With DFT (r2SCAN), we obtain for a neutral vacancy on the molybdenum sublattice (site 1 of 4) in Mo4C3 in R3m, No. 160 (28-atom cell, Mo-rich) a formation energy of 2.5 eV. Calculations on Sc2HfGa in P4/mmm with DFT (r2SCAN) yield a unit cell dimension a of 3.231 Å, a cell length c of 8.038 Å, a ρ_calc of 6.692 g/cm^3, an avg. NN distance r_NN of 2.981 Å and a minimum interatomic distance of 2.917 Å. Calculations on magnesium replacing zinc (site 3 of 3) in Sc4AuZn3 in P4/mmm, No. 123 (1 in 12) with r²SCAN-L (remark: doubtful: it includes the strain energy of another functional's geometry) yield an energy of substitution of 0.7 eV. Calculations on a (100)-oriented surface of HfTa2Ge2 in P4/mbm, No. 127 (3.5 Å film) with DFT (PBEsol) yield a WF of 4.5 eV. Calculations on a neutral Rh-on-V antisite (site 2 of 4) in V15Rh in Pm-3m (32-atom cell, Rh-rich) with MS-B86bl (remark: doubtful: it includes the strain energy of another functional's geometry) yield a formation energy of -1.9 eV. Calculations on the neutral zirconium self-interstitial in Zr4Bi3 in I-43d, No. 220 (28-atom cell) with hybrid DFT (HSE06) yield a density of states within about 0.4 eV of the Fermi energy of 0.539 states/eV per atom. With DFT (PBEsol), we obtain for a neutral vacancy on the indium sublattice in MnPd6In in P4/mmm, No. 123 (32-atom cell, from the pure elements) a formation energy of 3.5 eV. With DFT (r2SCAN), we obtain for a (010)-oriented surface of MgCd4Se5 in Cm, No. 8 (4.3 Å film) an ionization potential of 6.1 eV. Calculations on the (101) surface of Co2Cu5 in I4/mmm (10.0 Å film) with r²SCAN+rVV10 yield a total magnetic moment per atom of 0.5 μ_B/atom. Calculations on a (100) film of CsCdAs (about 9 Å thick (on the ordered crystal's own axes), with Sb for the outermost As) with DFT (r2SCAN) yield an ionization potential of 3.0 eV. With DFT (PBEsol), we obtain for the (101) surface of Fe8Si in I4/mmm (9.3 Å film) an avg. NN distance r_NN of 2.379 Å, a separation of the film's two opposite outermost atomic planes of 8.914 Å and a minimum interatomic distance of 2.350 Å. With MACE-MPA-0 (machine-learned potential), we obtain for indium replacing germanium in zirconium germanate in C2/c, No. 15 (1 in 4) an energy of substitution of 2.2 eV. Calculations on Sr4Li3AgTe4F4 in I-42m, No. 121 with PET-MAD-S 1.6 (machine-learned potential) yield a transverse wave speed c_T in a polycrystalline solid of 2.242 km/s and a θ_D from elastic constants of 263.8 K. With DFT (r2SCAN), we obtain for ZrCoNiIn in F-43m, No. 216 a volume per atom of 16 Å³ per atom. With rVV10, we obtain for lead replacing thallium in SrTl2O2 in R-3m, No. 166 (1 in 14) a calculated largest eigenvalue gap in the neighborhood of the Fermi level of 1.490 eV and a calculated ε(lowest unoccupied) − ε(highest occupied) of 0.000 eV. With DFT (r2SCAN), we obtain for KYSiSe2S2 in P21, No. 4 a volume per atom of 27 Å³ per atom. With DFT (r2SCAN), we obtain for MgCd4BeS3Te3 in Cm, No. 8 a ΔE_f of -0.8 eV per atom. With DFT (r2SCAN), we obtain for SrTaF7 in P21/m a unit cell dimension a of 4.874 Å, a lattice constant b of 7.218 Å and a cell length c of 6.719 Å. In experiments on it, a = 4.875, b = 7.196, c = 6.722 Å (cell quoted from ICSD 417254, on the paper's own axes). With HSEsol, we obtain for a (010)-oriented surface of zinc oxide in Pbca, No. 61 (9.6 Å film) (remark: doubtful: it includes the strain energy of another functional's geometry) a surface energy σ of 0.9 J m⁻². With DFT (r2SCAN), we obtain for LuScFe4C4 in F222, No. 22 a density of states within about 0.4 eV of the Fermi energy of 0.570 states/eV per atom. Calculations on LaPt6Ga4 in P-6m2, No. 187 with r²SCAN+SOC yield a density of states within about 0.4 eV of the Fermi energy of 0.393 states/eV per atom. Calculations on a neutral vacancy on the ruthenium sublattice in RuCo2Cu in P4/mmm, No. 123 (32-atom cell) with DFT (r2SCAN) yield a density of states within about 0.4 eV of the Fermi energy of 0.621 states/eV per atom, a degree of spin polarisation around E_F of -33.48 %, a net magnetic moment of the simulation cell (spin only) of 44.37 Bohr magnetons and a maximum spin magnetic moment on a single atom of 2.124 Bohr magnetons. Calculations on a (111)-oriented surface of L12-ordered CrPt3 (4.5 Å film) with r²SCAN+SOC yield a calculated VBM–CBM gap of 0.0 eV. Calculations on SrY4Se5 in R-3m, No. 166 with rMS-RPBEl (remark: doubtful: it includes the strain energy of another functional's geometry) yield a ΔE_f of -1.8 eV per atom. Calculations on a (10-10)-oriented surface of Hf3PtAl3Ge2 in P-62m, No. 189 (11.7 Å film) with HSE12s yield a density of states within about 0.2 eV of the Fermi energy of 0.426 states/eV per atom. With DFT (r2SCAN), we obtain for silver replacing zirconium in rock-salt zirconium nitride in Fm-3m, No. 225 (1 in 27) a density of states within about 0.4 eV of the Fermi energy of 0.286 states/eV per atom. With HSE12s, we obtain for Ca2AgGaN in P21/m, No. 11 a density of states within about 0.2 eV of the Fermi energy of 0.261 states/eV per atom. Calculations on the (010) surface of Cu2SiSe3 in Imm2 (11.5 Å film) with DFT (r2SCAN) yield an avg. NN distance r_NN of 2.289 Å, a separation of the film's two opposite outermost atomic planes of 9.718 Å and a minimum interatomic distance of 2.228 Å. Calculations on a neutral vacancy on the calcium sublattice in Li2BaCaP2 in P-3m1, No. 164 (54-atom cell, from the pure elements) with MACE-MPA-0 (machine-learned potential) yield a formation energy of 1.5 eV. With MACE-MPA-0 (machine-learned potential), we obtain for a neutral vacancy on the oxygen sublattice (next to 6 Sc) in Sc3ZrO in Cm, No. 8 (30-atom cell, from the pure elements) a formation energy of 6.0 eV. With DFT (PBEsol), we obtain for Sr2ZnNAs in P21/m a lowest zone-center optical phonon frequency (negative if imaginary) of 65.05 cm^-1. With DFT (PBEsol), we obtain for K5NaP2 in P3m1, No. 156 (remark: doubtful: the cell and its end members may not have kept one structure) an E_mix (ref. Na3P and K3P, both P63/mmc) of 22.20 meV atom⁻¹.